Computed values

| Formula | Space group | System | Method | Result | expt. |
|---|---|---|---|---|---|
| ordered AlP0.5As0.5 | P4/mmm, no. 123 | - | vdW-DF3-opt2 | formation energy -0.33 eV per atom | - |
| WTa2TiS8 | P2/m, no. 10 | - | r2SCAN+D3(BJ) | bulk modulus 48 GPa | - |
| TaTiW2 | Pm-3m | - | TPSS | computed band gap 0.00 eV | - |
| PbGeSi4N8 | I-4, no. 82 | - | DFT (r2SCAN) | elastic Debye temperature 684.5 K | - |
| B2PAs | R3m, no. 160 | (10-10) biaxial strain, ε = +1.2% | DD-PBE0 | computed band gap 1.46 eV | - |
| LiS8 | Cm, no. 8 | P = 3 GPa | hybrid DFT (HSE06) | computed band gap 0.00 eV | - |
| ZrCoNi | Cmcm | - | MACE-MPA-0 (machine-learned potential) | shear modulus (Hill average) 54.84 GPa; Young's modulus (Hill average) 147.6 GPa; Poisson's ratio (Hill average) 0.345; longitudinal speed of sound in a polycrystal 5.398 km/s; transverse speed of sound in a polycrystal 2.623 km/s; elastic Debye temperature 359.8 K | - |
| Mn2GeSe4 | I-42m, no. 121 | ε_[001] = -2.4%, uniaxial | MACE-MPA-0 (machine-learned potential) | volume 26.4 Å³ per atom | unstrained Mn2GeSe4 (Pnma): volume 23.35 Å³/atom (diffraction) |
| Zn7V | Fm-3m, no. 225 | - | SevenNet-0 (machine-learned potential) | elastic constant C44 18.29 GPa; highest zone-centre vibration of the computed cell 206.8 cm⁻¹; Poisson's ratio (Hill average) 0.406; longitudinal speed of sound in a polycrystal 4.209 km/s; transverse speed of sound in a polycrystal 1.671 km/s; elastic Debye temperature 231.1 K | - |
| PbCsBr3 | P4/mbm, no. 127 | - | BEEF-vdW | hole mass (harmonic mean over directions) 0.250 m_e | PbCsBr3 (Pnma): hole mass 0.24 m_e (single crystal, angle-resolved photoelectron spectroscopy) |
| Cd2GeO4 | I4/mmm, no. 139 | in the unit cell of Pb2GeO4 | LAK | onset of strong absorption (10 per μm) 2.288 eV; reflectance at 589 nm 18.11 %; refractive index at 589 nm 2.400; extinction coefficient at 589 nm 0.405; refractive index at 193 nm 1.780; extinction coefficient at 193 nm 0.913 | - |
| Co3Pt4Cu5 | P3m1 | - | SevenNet-0 (machine-learned potential) | shear modulus (Hill average) 38.03 GPa; Young's modulus (Hill average) 105.7 GPa; elastic constant C11 269.2 GPa; elastic constant C12 168.7 GPa; elastic constant C13 94.89 GPa; elastic constant C33 216.9 GPa | - |
| Sn2LuLa2 | Immm, no. 71 | - | DFT (PBEsol) | elastic Debye temperature 222.4 K | - |
| Mo5Al | Cmmm, no. 65 | - | DFT (PBEsol) | density of states within about 0.2 eV of the Fermi level 0.800 states/eV per atom; shear modulus (Hill average) 95.24 GPa; Young's modulus (Hill average) 252.2 GPa; Poisson's ratio (Hill average) 0.324; longitudinal speed of sound in a polycrystal 6.292 km/s; transverse speed of sound in a polycrystal 3.209 km/s | - |
| GaWBa2O6 | Fm-3m, no. 225 | - | PET-MAD-S 1.6 (machine-learned potential) | shear modulus (Hill average) 94.51 GPa; Young's modulus (Hill average) 236.3 GPa; elastic constant C11 255.7 GPa; elastic constant C12 108.5 GPa; elastic constant C44 111.7 GPa; Poisson's ratio (Hill average) 0.250 | - |
| GaCaSbS | R3m, no. 160 | - | PET-OMat-S (machine-learned potential) | formation energy -0.92 eV per atom | - |
| BaCoBi2 | Cmcm | spins alternating (001) planes | DFT (r2SCAN) | density of states within about 0.4 eV of the Fermi level 0.447 states/eV per atom; largest spin moment on one atom 1.678 μB; energy relative to the ferromagnetic start -49.57 meV per Co atom | - |
| WBa2O5 | Pnma, no. 62 | - | DFT (LDA) | computed smallest direct gap 2.849 eV | band gap 3.9 eV (powder, UV-vis diffuse reflectance) |
| AgLiKF6 | P-31c, no. 163 | - | PET-MAD-S 1.6 (machine-learned potential) | formation energy -1.97 eV per atom | - |
| Sc2LuLa3O9 | P3m1, no. 156 | (0001)-plane biaxial strain: -3%, cell clamped out of plane | hybrid DFT (HSE06) | computed smallest direct gap 4.508 eV; hole mass (harmonic mean over directions) 8.975 m_e; energy relative to the unstrained cell 31.88 meV/atom; mean in-plane stress, positive in tension -12.75 GPa | - |
| Bi2AuK5 | R-3m, no. 166 | - | MACE-MPA-0 (machine-learned potential) | shear modulus (Hill average) 5.42 GPa; Young's modulus (Hill average) 14.56 GPa; elastic constant C11 26.94 GPa; elastic constant C12 13.36 GPa; elastic constant C13 6.38 GPa; elastic constant C33 32.91 GPa | - |
| FeIr2Zn | R-3m | spins parallel | DFT (r2SCAN) | computed band gap 0.00 eV | - |
| NiPt3 | P6_3/mmc, no. 194 | P = 8 GPa | vdW-DF-cx | density of states within about 0.2 eV of the Fermi level 1.734 states/eV per atom; spin polarisation near the Fermi level -40.09 %; largest spin moment on one atom 0.565 μB | - |
| C24H16F4I2N2 | P-1, no. 2 | - | r2SCAN+D3(BJ) | hole mass (harmonic mean over directions) 2.857 m_e | - |
| ordered Ga0.5Al0.5P0.5As0.5 | Pmm2, no. 25 | (100) biaxial strain, ε = +0.75% | DD-RSH-CAM | computed smallest direct gap 2.110 eV | - |
| CuIr | Pm-3m, no. 221 | - | DFT (LDA) | formation energy 0.31 eV per atom | - |
| AuRbH2S2 | Pm, no. 6 | - | DFT (PBEsol) | electron effective mass 0.23 electron masses | - |
| Hg4BeSe5 | I-4, no. 82 | (100) biaxial strain, ε = -0.8% | hybrid DFT (HSE06) | computed band gap 0.59 eV | - |
| InFeO4 | P2_1/c, no. 14 | in the unit cell of RuInO4 | hybrid DFT (HSE06) | magnetic moment 0.50 μB per atom | - |
| AlPtW6 | Pm-3, no. 200 | - | MACE-MPA-0 (machine-learned potential) | shear modulus (Hill average) 121.8 GPa; Young's modulus (Hill average) 324.8 GPa; elastic constant C11 550.0 GPa; elastic constant C12 213.3 GPa; elastic constant C44 97.83 GPa; Poisson's ratio (Hill average) 0.334 | - |
| C18F12 | C2/c, no. 15 | - | r2SCAN+D3(BJ) | volume 11.8 Å³ per atom | - |
| RhLaSi2 | Cmcm, no. 63 | ε_[010] = +2%, uniaxial | r2SCAN-L | density of states within about 0.2 eV of the Fermi level 0.536 states/eV per atom | - |